Simulation summary

When CdK4As2 (space group #166) is calculated with HSE06 with spin–orbit coupling, the undoped Seebeck coefficient α at 900 K (scattering rate ∝ DOS) is -657 μV/K. We ran HSE on Li2WO4 (space group R-3) and found that its optical dielectric constant is 2.64, its refraction index is 1.62, its birefringence is 0.002, its below-gap reflectance is 0.056 and its electronic part of the polarisability (αel) is 7.96 Å³ per formula unit. Measurements on it find a refractive index of 1.658 (powder, at 589 nm, in the basal plane, grain immersion). We ran HSE06 with spin–orbit coupling on negative charge carriers (e⁻) in Al(OH)2Br·2H2O (space group #15) and found that its absolute Seebeck coefficient S(T = 300 K) at doping level N = 1e+18 cm⁻³ is -387 μV/K, its absolute Seebeck coefficient S(T = 300 K) at doping level N = 1e+19 cm⁻³ is -198 μV/K and its absolute Seebeck coefficient S(T = 300 K) at doping level N = 1e+20 cm⁻³ is -61 μV/K. When the Ge 3d level in Nb3Sc2Ge4 (space group #62) (reference: germanium, in space group 227) is calculated with r²SCAN, the EB referred to the Fermi level is 28.36 eV, the core-level shift is -1.00 eV, the initial-state contribution to the core-level shift is -0.76 eV and the final-state contribution to the CLS is -0.23 eV. When BeZn3Te4 (space group #215) is calculated with r²SCAN+rVV10, the rms vibrational amplitude of zinc along a single axis at T = 298 K is 0.116 angstrom, the rms vibrational amplitude of beryllium along a single axis at T = 298 K is 0.114 angstrom and the rms vibrational amplitude of tellurium along a single axis at T = 298 K is 0.099 angstrom. When TaLaBa2O6 (space group #14) is calculated with r²SCAN, the mean vibrational wavenumber of the Ba sublattice is 92 cm-1, the mean vibrational wavenumber of the La sublattice is 147 cm-1, the mean vibrational wavenumber of the Ta sublattice is 173 cm-1 and the mean vibrational wavenumber of the O sublattice is 350 cm-1. When negative charge carriers (e⁻) in Sr5P3F (space group #193) is calculated with r²SCAN with spin–orbit coupling (remark: The undoped crystal's own electrons and holes change the coefficient by 10 μV/K or more up to 10¹⁸ per cm³ at 900 K, and the second set's often at heavier doping and lower temperature too. Those values hang on the gap, and on giving electrons and holes the same relaxation time. r2SCAN usually makes a gap too narrow. HSE06 gives these bands a gap of 1.51 eV), the absolute Seebeck coefficient S(T = 300 K) at doping level N = 1e+18 cm⁻³ is -594 μV/K, the absolute Seebeck coefficient S(T = 300 K) at doping level N = 1e+19 cm⁻³ is -397 μV/K, the absolute Seebeck coefficient S(T = 300 K) at doping level N = 1e+20 cm⁻³ is -206 μV/K and the absolute Seebeck coefficient S(T = 300 K) at doping level N = 1e+21 cm⁻³ is -44 μV/K. We ran r²SCAN+rVV10 on MnMg3Te4 (space group #31) (remark: without LO-TO splitting) and found that its highest-frequency Γ mode without LO–TO splitting is 269 cm-1. When ordered W0.5Mo0.5S2 (space group #187) is calculated with r²SCAN and r²SCAN+rVV10 (remark: signs depend on the cell's orientation), the electro-optic tensor element r22 is 0.18 pm/V. When negative charge carriers (e⁻) in double perovskite MgLaNaTeO6 is calculated with r²SCAN with spin–orbit coupling, the largest ratio of power factor to scattering time at 300 K is 3.0 ×10¹⁰ W/(m K² s), the largest ratio of power factor to scattering time at 600 K is 8.1 ×10¹⁰ W/(m K² s) and the largest ratio of power factor to scattering time at 900 K is 14 ×10¹⁰ W/(m K² s). We ran r²SCAN+rVV10 on InGeSe3 (space group #162) (at a temperature of 300 K) and found that its κph is 3.5 W/(m K), its monoisotopic lattice thermal conductivity is 3.5 W/(m K), its κL at 100 nm grain size is 2.1 W/(m K), its lattice thermal diffusivity αL is 2.2 mm²/s, its CV is 1.54 MJ/(m³ K) and its heat-capacity-weighted anharmonic linewidth-to-frequency ratio in percent is 1.9. We ran PBEsol with spin–orbit coupling on Hf2N (space group #164) and found that its ΔSC is 0.49 meV, its superconducting gap spread is 56 %, its λL is 60 nm, its SC coherence length (ξ) is 87 nm, its phonon-enhanced Sommerfeld coefficient is 10 mJ/(K² mol of formula units) and its spin-summed Fermi-level DOS is 0.91 per eV per atom. We ran r²SCAN on BiGeSbO6 (space group #163) (at a temperature of 300 K) and found that its κph is 6.3 W/(m K), its monoisotopic lattice thermal conductivity is 6.3 W/(m K), its κL at 100 nm grain size is 4.7 W/(m K), its lattice thermal diffusivity αL is 2.6 mm²/s, its CV is 2.44 MJ/(m³ K) and its heat-capacity-weighted anharmonic linewidth-to-frequency ratio in percent is 1.4. When BaSi7N10 (space group Pc) (at 600 K) is calculated with r²SCAN, the median mean free path Λ of thermal energy carriers is 4.3 nm, the median vg (heat carriers) is 2.5 km s⁻¹ and the median heat-carrier lifetime is 1.8 ps. We ran r²SCAN on V2B3 (space group #63) and found that its Eliashberg coupling constant λ is 0.32, its relative contribution of the three lowest phonon branches to λ is 21 %, its superconducting transition temperature is 0.00 K, its anisotropic superconducting transition temperature is 0.17 K, its phonon-enhanced Sommerfeld coefficient is 6.2 mJ/(K² mol of formula units) and its spin-summed Fermi-level DOS is 0.40 per eV per atom. We ran r²SCAN with spin–orbit coupling on p-type transport in NiP2Se6 (space group #5) (remark: The undoped crystal's own electrons and holes change the coefficient by 10 μV/K or more up to 10¹⁸ per cm³ at 300 K, up to 10²⁰ at 600 K and up to 10²¹ at 900 K, and the second set's often at heavier doping and lower temperature too. Those values, of which some even have their sign reversed, hang on the gap, and on giving electrons and holes the same relaxation time. r2SCAN usually makes a gap too narrow. HSE06 gives these bands a gap of 0.56 eV) and found that its absolute Seebeck coefficient S(T = 300 K) at doping level N = 1e+18 cm⁻³ is 278 μV/K, its absolute Seebeck coefficient S(T = 300 K) at doping level N = 1e+19 cm⁻³ is 269 μV/K, its absolute Seebeck coefficient S(T = 300 K) at doping level N = 1e+20 cm⁻³ is 131 μV/K and its absolute Seebeck coefficient S(T = 300 K) at doping level N = 1e+21 cm⁻³ is 78 μV/K. When BiZnBa2P (space group #11) is calculated with r²SCAN+rVV10 and r²SCAN, the vibrational frequency with the highest IR intensity is 340 cm-1, the intensity of the strongest infrared line is 635 km/mol, the sum of IR intensities is 1925 km/mol and the highest polar LO phonon frequency is 368 cm-1. When holes in PtSnS4 (space group C2/m) is calculated with HSE06 with spin–orbit coupling, the absolute Seebeck coefficient S(T = 600 K) at doping level N = 1e+18 cm⁻³ is 619 μV/K, the absolute Seebeck coefficient S(T = 600 K) at doping level N = 1e+19 cm⁻³ is 421 μV/K, the absolute Seebeck coefficient S(T = 600 K) at doping level N = 1e+20 cm⁻³ is 230 μV/K and the absolute Seebeck coefficient S(T = 600 K) at doping level N = 1e+21 cm⁻³ is 77 μV/K. We ran HSE on TiZrPb2O6 (space group #107) and found that its optical dielectric constant is 5.59, its refraction index is 2.36, its birefringence is 0.038, its below-gap reflectance is 0.164 and its electronic part of the polarisability (αel) is 19.6 Å³ per formula unit. Measurements on PbZr0.5Ti0.5O3 (alloy, P4mm) find a refractive index of 2.54 (film, ellipsometry at 633 nm). Measurements on PbZr0.5Ti0.5O3 (perovskite, P4mm) find an electronic permittivity of 5.64 (film, spectroscopic ellipsometry). When Mg3HgTe4 (space group P-43m) is calculated with r²SCAN (remark: signs depend on the cell's orientation), the second harmonic generation (SHG) coefficient d14 is 36.2 pm/V. When V2MnBaLi2O8 (space group #147) is calculated with r²SCAN+U and HSE06, the optical dielectric constant is 3.69, the ionic dielectric constant ε_ion is 6.77, the refraction index is 1.92, the birefringence is 0.053, the below-gap reflectance is 0.100 and the electronic part of the polarisability (αel) is 19.7 Å³ per formula unit. When AuLa3GeSe7 (space group #173) (at a temperature of 300 K) is calculated with r²SCAN+rVV10, the median mean free path Λ of thermal energy carriers is 37 nm, the median vg (heat carriers) is 1.9 km s⁻¹ and the median heat-carrier lifetime is 20 ps. We ran r²SCAN on Zn3CuPd2 (space group #123) and found that its electron-phonon resistivity at 300 K is 5.9 μΩ·cm. When AgSiBO4 (space group I-4) (at 600 K) is calculated with r²SCAN, the 50% thermal conductivity accumulation frequency is 130 cm-1 and the 90% thermal conductivity accumulation frequency is 425 cm-1. We ran r²SCAN on PtBiSbO6 (space group #163) (at a temperature of 300 K) and found that its a-axis κph within one 100 nm crystallite is 5.9 W/(m K), its intragrain lattice thermal conductivity along b for a grain size of 100 nm is 5.9 W/(m K) and its κL along c in a single 100 nm grain is 4.3 W/(m K). When ZnCuF4 (space group #15) is calculated with r²SCAN, the rms displacement of Cu along the a axis at 298 K is 0.086 angstrom, the √⟨u_b²⟩ of Cu at 298 K is 0.118 angstrom, the rms thermal displacement of Cu atoms parallel to c at 298 K is 0.089 angstrom, the rms displacement of Zn along the a axis at 298 K is 0.084 angstrom, the √⟨u_b²⟩ of Zn at 298 K is 0.115 angstrom and the rms thermal displacement of Zn atoms parallel to c at 298 K is 0.086 angstrom. When ordered Mg0.5Cd0.5Te0.5Se0.5 (space group #9) is calculated with r²SCAN+rVV10, the calculated E_gap is 1.97 eV. We ran r²SCAN on Ir2SmB2 (space group #70) (remark: has imaginary modes; without LO-TO splitting) and found that its highest-frequency Γ mode without LO–TO splitting is 826 cm-1. When Rb3As (space group P63/mmc) is calculated with r²SCAN with spin–orbit coupling (remark: The undoped crystal's own electrons and holes change the coefficient by 10 μV/K or more up to 10¹⁹ per cm³ at 300 K, up to 10²⁰ at 600 K and up to 10²¹ at 900 K, and the second set's often at heavier doping and lower temperature too. Those values, of which some even have their sign reversed, hang on the gap, and on giving electrons and holes the same relaxation time. r2SCAN usually makes a gap too narrow. HSE06 gives these bands a gap of 0.39 eV), the carrier concentration n = p in the undoped material at 300 K is 4.8e+17 cm⁻³, the carrier concentration n = p in the undoped material at 600 K is 8.9e+18 cm⁻³ and the carrier concentration n = p in the undoped material at 900 K is 3e+19 cm⁻³. When LaAs2 (space group #14) (at a temperature of 600 K) is calculated with r²SCAN+rVV10, the median mean free path Λ of thermal energy carriers is 18 nm, the median vg (heat carriers) is 2.2 km s⁻¹ and the median heat-carrier lifetime is 7.5 ps. We ran r²SCAN on Al3Zr4 (space group #191) (remark: without LO-TO splitting) and found that its highest-frequency Γ mode without LO–TO splitting is 388 cm-1. We ran HSE on TlCsBr4 (space group #19) and found that its optical dielectric constant is 3.44, its refraction index is 1.86, its birefringence is 0.013, its below-gap reflectance is 0.090 and its electronic part of the polarisability (αel) is 23.6 Å³ per formula unit.